Simulation summary

When rock salt CsF is calculated with SevenNet-l3i5+D3(BJ) (machine-learned potential), the volume per atom is 27.7 Å3/atom. As measured, CsF (Fm-3m) has a volume of 27.11 Å³/atom (diffraction).
When Ag2AuVS4 (1 0 0) (I-42m) (11.1 Å film) is calculated with HSEsol+SOC (remark: doubtful: this k-mesh is coarse for a metal), the CBM depth below vacuum is 5.34 eV.
When Au3Ag2In2 (1 0 0) (C2/m) (11.8 Å film) is calculated with LDA, the average DOS within approximately ±0.2 eV of the Fermi level is 0.278 states/eV per atom.
When a neutral Si-on-In antisite in Nb4InSiC2 (P-6m2) (32-atom cell) is calculated with PBEsol, the average DOS within approximately ±0.4 eV of the Fermi level is 0.450 states/eV per atom.
We ran r2SCAN+rVV10 on carbon on the nitrogen site (C_{N}) (next to 4 Hf and 2 Zr) in ordered Hf0.5Zr0.25Ti0.25N (P4/mmm) (1 in 16) and found that its average DOS within approximately ±0.4 eV of the Fermi level is 0.370 states/eV per atom.
When neutral antisite germanium on the vanadium sublattice (Ge_{V}) in SrGeV2O8 (P-3) (36-atom cell) is calculated with r2SCAN, the M_tot per cell is 1 μ_B and the largest local magnetic moment (spin contribution) is 0.549 μ_B.
When Sc4Ru3In (P4/mmm) is calculated with vdW-DF-C09, the average DOS within approximately ±0.4 eV of the Fermi level is 0.532 states/eV per atom.
When ordered VNi5As0.5P0.5 (I4/mmm) is calculated with MACE-MPA-0 (machine-learned potential), the volume per atom is 12.0 Å3/atom.
We ran BEEF-vdW on a (110)-cut slab of TiV5 (about 14 Å thick ({211} on the underlying cubic axes), with Nb for the outermost V) and found that its work function Φ is 3.88 eV.
When AuAsTe (C2/m) is calculated with r2SCAN, the average DOS within approximately ±0.2 eV of the Fermi level is 0.250 states/eV per atom.
We ran r2SCAN on gold on the palladium site (Au_{Pd}) (next to 4 Cu, 4 Mg and 6 Pd) in Mg4Pd5Cu (P4/mmm) (1 in 20) and found that its a-axis length is 3.176 Å, its length of lattice vector c is 15.06 Å, its mean dopant–neighbour distance over the 14 closest atoms is 2.865 Å and its ΔV_atom/V_atom is 0.514 %.
We ran PET-OMat-S (machine-learned potential) on Sc5MoN6 (C2/m) and found that its volume per atom is 11.1 Å3/atom.
We ran r2SCAN on Fe4Ni3 (11-20) (R3m) (3.7 Å film) and found that its magnetization M is 2.08 μ_B/atom.
When C substituting for As (site 2 of 3) in InAl5As6 (P-4m2) (1 in 12) is calculated with revTPSS, the calculated occupied-unoccupied gap is 0.000 eV.
When chalcopyrite AgAlTe2 is calculated with r2SCAN+D3(BJ), the volume per atom is 30.1 Å3/atom. In the lab, it shows a volume of 29.31 Å³/atom (diffraction).
When Ba3In2Bi3Sb (Cm) is calculated with PBEsol, the average DOS within approximately ±0.4 eV of the Fermi level is 0.302 states/eV per atom and the ΔE_mix vs. C2/m Ba3In2Bi4 and C2/m Ba3In2Sb4 is 0.594 meV per atom.